V9O17 [P-1] | r2SCAN meta-GGA | atomic volume 9.9 A^3/atom; vs measured: volume = 9.96 Å³/atom (diffraction)
y-yttrium pyrosilicate, (001) biaxial strain, ε = +2% | HSE06+BSE | 589 nm refractive index with excitonic contributions included 1.826; vs measured: unstrained Y2Si2O7 (phase not stated): refractive index = 1.738 (at 589 nm, middle principal value)